DFT results

TiPd2 (I4/mmm); DFT-PBEsol; density of states within about 0.4 eV of the Fermi level: 0.645 states/eV per atom
LaPtAs (P6_3/mmc), aluminum on the arsenic site, 1/12 substitution; DFT-HSE06; substitution energy: 1.43 eV
MgZrRh (001) (Pnma), thickness t = 8.2 Å; r2SCAN+rVV10; density of states within about 0.2 eV of the Fermi level: 0.736 states/eV per atom
L12 Co3Pd (111), thickness t = 4.1 Å; v2-sregTM; work function: 5.00 eV
ScTi2Ru3 (P4/mmm), neutral titanium-on-ruthenium antisite defect (next to 6 Ru, 4 Sc and 4 Ti), 54-atom cell, μ_i = μ_i(pure element); DFT-PBEsol; defect formation energy: 1.94 eV
Pd5PtB4 (C2); PET-OMAD-S (machine-learned potential); shear modulus (Hill average): 74.36 GPa; Young's modulus (Hill average): 200.2 GPa; highest zone-centre vibration of the computed cell: 605.5 cm⁻¹; energy of mixing from Pt3B2 and Pd3B2 in the R-3c structure: -5.841 meV/atom; Poisson's ratio (Hill average): 0.346; longitudinal speed of sound in a polycrystal: 5.374 km/s
WSnS3Se (Imm2), (110) surface, 15.3 Å film; r2SCAN+SOC; work function: 5.58 eV
MgZn3S4 (I-42m), chlorine on the sulfur site, 1/16 substitution; DFT-r2SCAN (remark: doubtful); computed widest gap near the Fermi level: 2.849 eV [observed: Zn0.75Mg0.25S (alloy, P63mc): band gap = 3.95 eV (film, 300 K, optical transmission)]
Pd; r2SCAN+SOC; density of states within about 0.4 eV of the Fermi level: 1.740 states/eV per atom
MgScIr2Ga2, (11-20)-oriented film, thickness ~9 Å, In replacing the outermost Ga atoms; DFT-PBEsol (remark: doubtful); density of states within about 0.2 eV of the Fermi level: 0.382 states/eV per atom
MgYAl4 (10-10) (P-3m1), thickness t = 4.8 Å; GAM (remark: doubtful); density of states within about 0.2 eV of the Fermi level: 0.529 states/eV per atom
GdNbO4 (C2/c); DFT-r2SCAN; volume: 12.7 Å³ per atom